Computed values

chalcopyrite AgAlS2 was studied in HSE06 hybrid DFT, where its theoretical lowest direct bandgap equals 3.19 eV. Measurements on it find a band gap of 3.13 eV (chalcopyrite).
Within r2SCAN+U, TiV3O9 (Cc) is found to have a min. optical phonon freq. (Γ point) of 53 cm^-1.
Y3IrO (Cmcm) was studied in vdW-DF-cx, where its E_form equals -1.63 eV per atom.
Na5AsS4Br2 (Amm2) was studied in HSE06 hybrid DFT, where its theoretical electronic band gap equals 3.23 eV.
Within BSE on r2SCAN, La2Bi4O9 (C2) is found to have an O K-edge XLD of 1.81 Mb and a Bethe-Salpeter exciton binding energy Eb of the first O 1s absorption peak of -1.7 eV.
TiFeAs (Pnma) was studied in r2SCAN meta-GGA, where its largest local moment equals 2.50 μB, its magnetization equals 0.00 T, its absolute DOS spin polarization at EF equals 0.00 % and its energy gain of the FM state over the most stable alternative spin configuration equals -39 meV per magnetic atom.
Within r2SCAN meta-GGA, Cu2In2SeS3 (C2) is found to have a theoretical electronic band gap of 0.28 eV. Measurements on CuInSe0.5S1.5 (alloy, I-42d) find a band gap of 1.33 eV (film, 295 K, optical transmission).
Ba2SnBi2 (Immm) was studied in r2SCAN+rVV10, for the best-conducting or the mean polarisation (remark: above a zero of ε1 at 0.60 eV that is too damped to count), where its lowest plasmon energy for the most conductive or the average polarisation equals 10.03 eV.
ordered ZnSe0.75S0.25 (R3m) was studied in r2SCAN+rVV10, where its lattice thermal conductivity κa at room temperature from r2SCAN BTE calculations equals 16.94 W/mK, its component of the lattice thermal conductivity tensor along b at room temperature (DFT-r2SCAN, BTE) equals 16.94 W/mK, its lattice thermal conductivity along the c axis at room temperature (BTE, r2SCAN) equals 15.27 W/mK, its phonon mean free path at 50% cumulative lattice thermal conductivity at room temperature (BTE, r2SCAN) equals 240.1 nm, its Tr(κL)/3 of the isotopically pure material at room temperature (BTE, r2SCAN functional) equals 17.07 W/mK and its 4-phonon to total scattering rate ratio for heat-carrying modes (phonon BTE, r2SCAN, 300 K) equals 16.0 %.
Within r2SCAN meta-GGA, NdAsO4 (I41/a) is found to have a volume per atom of 12.7 Å3/atom.
Within r2SCAN+rVV10, the Rb2PtAs2(010) surface (Cmcm) is found to have a surface energy per unit area of 0.32 J/m^2.
AgCdInS3 (Cm) was studied in G0W0 from r2SCAN, with spin-orbit coupling where it matters, averaged at 300 K, over all directions, where its average effective mass of holes in one-shot GW equals 0.838 m₀.
pyrochlore Hg2Nb2O7 was studied in r2SCAN meta-GGA, where its volume per atom equals 13.1 Å3/atom.
The (001) surface of YBi2O4Br (P4/mmm) was studied in r2SCAN+rVV10, where its surface energy per unit area equals 0.53 J/m^2.
CaAs2O6 (P-31m) was studied in Boltzmann equation in r2SCAN, where its coherence fraction κC/(κP + κC) at room temperature from r2SCAN BTE calculations equals 1.92 %, its ratio of κL in the most conductive direction to that in the least conductive at room temperature (Boltzmann transport, r²SCAN) equals 2.80, its r2SCAN phonon thermal conductivity κph in the direction of poorest heat conduction at room temperature equals 7.75 W/mK, its mean relative phonon linewidth at room temperature (BTE, r2SCAN) equals 0.85 % and its r2SCAN BTE lattice thermal conductivity at room temperature, averaged over x, y and z equals 17.07 W/mK.
CuZn2V2O8 (P-1) was studied in HSE06 hybrid DFT, where its Λ at κ_cum/κL = 0.5 (HSE06 phonon BTE, 300 K) equals 38.4 nm and its four-phonon scattering fraction for heat-carrying phonons at room temperature (BTE, HSE06) equals 8.8 %.
Within r2SCAN+rVV10, Y2BiO2 (I4/mmm) is found to have a width of the transparency window above the lowest plasmon of 0.41 eV, a width of the energy window where the principal components of Re ε differ in sign of 1.97 eV, a CIE 1976 a,b chroma of 48, a L* value of 70, an a* value of 25 and a color coordinate b* of 41.
Within Boltzmann equation in r2SCAN+U, ZrVO4 (P2/c) is found to have a wave-like tunneling fraction of the lattice thermal conductivity at room temperature from the Boltzmann transport equation with r2SCAN+U of 5.77 % and a mean fractional phonon linewidth ⟨Γ/ω⟩ at room temperature from r²SCAN+U of 1.8 %.
Within strained cells' stresses (r2SCAN), Cu2CdSiTe2S2 (C2) is found to have a longitudinal elastic constant cl (input to AMSET) of 101 GPa.
Ti2NbSb (P4/mmm) was studied in DFT (PBEsol), where its bulk modulus B equals 141 GPa.
schafarzikite-type NiSb2O4 was studied in r2SCAN+U, where its E_form equals -1.45 eV per atom.
Within r2SCAN meta-GGA, the TaZn2(10-11) surface (P6_3/mmc) is found to have a surface energy per unit area of 2.28 J/m^2.
Within r2SCAN+rVV10, AcPd2Bi2 (P2_1/m) is found to have a crystal density of 11.26 g/cc, a formation energy ΔEcp relative to the most competing phases of -15 meV/atom, an E_coh of 4.32 eV per atom and a D(EF) of 0.43 per eV per atom.
Cd2ZnTe2S (Cmc21) was studied in phonons at Γ and the response to a field (r2SCAN+rVV10), where its static relative permittivity supplied to AMSET equals 10.3 and its effective polar phonon frequency in energy units equals 25 meV.